Task: estimate the PBE+D3(BJ) result for a nanosheet of ZnSn3O4 (Pmm2) (1 layer).
Answer: calculated smallest direct gap 2.626 eV

Q: What does DFT-PBEsol give for ThCr2Si2-type Ru2BaAs2 (remark: doubtful: it includes the strain energy of another functional's geometry)?
A: The heat of formation is -0.66 eV atom⁻¹.

Q: What does PBE+D4 give for AlSb (F-43m)?
A: The bulk modulus is 54 GPa.
In the lab, it shows a bulk modulus of 58.17 GPa.

Task: estimate the hybrid DFT (HSE06) result for vacancy-ordered double perovskite TiRb2Cl6(111) surface (Fm-3m) (17.7 Å film).
Answer: calculated E_gap 3.55 eV

Q: What does DFT (LDA) give for cubic WO3?
A: The calculated largest eigenvalue gap in the neighborhood of the Fermi level is 0.491 eV and the calculated HOMO-LUMO gap is 0.491 eV.
Measurements on WO3 (phase not stated) find a band gap of 2.8 eV (orthorhombic).

Q: What does non-SCC DFTB+LJ (tight binding) give for a nanosheet of BN (P-6m2) (2 layers)?
A: The calculated E_gap is 3.94 eV.
Measurements on BN (P-6m2) find an optical gap of 5.83 eV (film, 1 layer, UV-vis absorption).

Q: What does DFT-PBE give for a neutral vacancy on the Si sublattice (V_Si) (site 6 of 9) in GeSi9 (Cm) (30-atom cell)?
A: The calculated HOMO-LUMO gap is 0.000 eV.

Q: What does PBE0 give for Sc3In2GaN6 (P2/m) (remark: doubtful: it includes the strain energy of another functional's geometry)?
A: The excess enthalpy over a mechanical mixture of P2/m ScInN2 and P2/m ScGaN2 is 25.93 meV per atom.

Q: What does DFT (r2SCAN) give for a neutral Sb-on-As antisite (Sb_As) in In4P2AsSb (R3m) (32-atom cell, from the pure elements) (remark: doubtful)?
A: The formation enthalpy is 0.54 eV.

Task: estimate the PBEsol+D3(BJ) result for a sheet of LiO4I (I41/a) (4 layers).
Answer: VBM depth below vacuum 8.40 eV

Task: estimate the optB88-vdW result for Sn4TaS10 (P-3m1).
Answer: density of states N(E) averaged over approximately EF ± 0.4 eV 0.172 states/eV per atom

Task: estimate the PET-OMat-S (machine-learned potential) result for a neutral vacancy on the Zn sublattice (V_Zn) in Zn2SiO4 (I-42d) (28-atom cell, from the pure elements).
Answer: formation enthalpy 6.14 eV

Task: estimate the PBE+D3 result for zinc blende CdO(110) surface (14.6 Å film).
Answer: surface energy 1.10 J/m2
In the lab, CdO (Fm-3m) shows a mean surface energy of 0.5 J/m² (rough surface enthalpy from heat of dissolution of powder, heat of solution calorimetry).

Q: What does DFT-PBE give for P substituting for Se in Cd2SeTe (P-4m2) (1 in 8)?
A: The cell length a is 4.511 Å, the c-axis length is 6.407 Å, the doped-site bond distance d_avg, averaged over the 4 nearest neighbours is 2.533 Å and the change in cell volume per atom is -1.009 %.

Q: What does DFT-PBEsol give for TaAsP(100) surface (C2/m) (15.9 Å film)?
A: The mean nearest-neighbour distance is 2.540 Å, the distance between the top and bottom atomic planes of the slab is 14.27 Å and the shortest interatomic distance is 2.414 Å.

Task: estimate the DFT-PBEsol result for Al5Ni2IrRu2(110) surface (P4mm) (6.3 Å film).
Answer: mean nearest-neighbour distance 2.491 Å, distance between the top and bottom atomic planes of the slab 4.427 Å and shortest interatomic distance 2.364 Å

Task: estimate the SCAN result for C on the N site (C_N) (next to 6 Hf) in Ti2ZrHf2N5 (R-3m) (20% C).
Answer: density of states N(E) averaged over approximately EF ± 0.4 eV 0.333 states/eV per atom

Q: What does DFT (r2SCAN) give for the (11-20) surface of Y2OTe2 (P-6m2) (8.0 Å film) (remark: doubtful: it includes the strain energy of another functional's geometry)?
A: The surface energy is 0.26 J/m2.

Q: What does DFT (LDA) give for MgCd2Se3 (I-4m2) (remark: doubtful: it includes the strain energy of another functional's geometry)?
A: The heat of formation is -0.74 eV atom⁻¹.

Q: What does DFT-PBE give for a nanosheet of Si2Ge4As3P3?
A: The mean nearest-neighbour distance is 2.373 Å, the thickness excluding van der Waals radii is 4.972 Å, the cell length a is 3.688 Å, the b-axis lattice constant is 21.51 Å, the average distance from Ge to its 4 nearest neighbors is 2.441 Å and the average distance from Si to its 4 nearest neighbors is 2.358 Å.

Task: estimate the DFT-PBEsol result for Pt on the Ru site (Pt_Ru) in Al2RuNb (I-4m2) (1 in 8).
Answer: density of states N(E) averaged over approximately EF ± 0.4 eV 0.539 states/eV per atom

Q: What does DFT-PBE give for Br on the Te site (Br_Te) (next to 1 Hf and 2 Zr) in a sheet of NbZrHfTe6 (1 in 18) (remark: doubtful: it includes the strain energy of another functional's geometry)?
A: The substitution energy E_sub is -0.73 eV.

Q: What does DFT-PBEsol give for Cu2La (P6/mmm)?
A: The cell length a is 4.287 Å, the c-axis length is 3.749 Å, the crystal density is 7.401 g/cm³, the mean nearest-neighbour distance is 2.685 Å and the shortest interatomic distance is 2.475 Å.
Experiment gives it a = 4.345, c = 3.819 Å (diffraction).

Task: estimate the PET-MAD-S 1.6 (machine-learned potential) result for K5Sr2Sb3 (I4/mmm).
Answer: mean atomic volume 41.9 Å^3/atom

Q: What does PET-OMAD-S (machine-learned potential) give for GeSi2N4(010) surface (P2_1/m) (5.9 Å film)?
A: The surface energy is 2.47 J/m2.

Q: What does SevenNet-l3i5 (machine-learned potential) give for SnTiGe4O12 (C2)?
A: The G_VRH is 43.69 GPa, the VRH Young's modulus is 110.8 GPa, the largest normal-mode wavenumber at the simulation cell's Brillouin-zone center is 905.9 cm⁻¹, the excess enthalpy over a mechanical mixture of C2/c TiGe2O6 and C2/c SnGe2O6 is 1.372 meV per atom, the ν_VRH is 0.268 and the isotropic aggregate VP is 5.612 km s⁻¹.

Task: estimate the LAK result for perovskite MnCaO3(100) surface (Pnma) (5.3 Å film) (remark: not the ground state).
Answer: VBM depth below vacuum 5.93 eV

Q: What does DFT-PBE give for CuCoAl2(110) surface (P4/mmm) (4.0 Å film) (remark: doubtful: it includes the strain energy of another functional's geometry)?
A: The surface energy is 1.59 J/m2.

Q: What does AM05 give for a neutral vacancy on the C sublattice (V_C) (next to 6 Hf) in TaHf2C3 (P-3m1) (24-atom cell)?
A: The density of states N(E) averaged over approximately EF ± 0.4 eV is 0.236 states/eV per atom.

Task: estimate the DFT-PBEsol result for a (100)-oriented film of WTaGe2Si2 (about 8 Å thick (on the ordered crystal's own axes), with Sn for the outermost Ge).
Answer: workfunction 4.59 eV

Q: What does DFT-PBE give for the (100) surface of In3AsSb2 (I-4m2) (9.2 Å film)?
A: The VBM depth below vacuum is 4.60 eV.

Task: estimate the PET-MAD-S 1.6 (machine-learned potential) result for the (100) surface of Ga2AlAs3 (I-4m2) (10.2 Å film).
Answer: surface energy 0.73 J/m2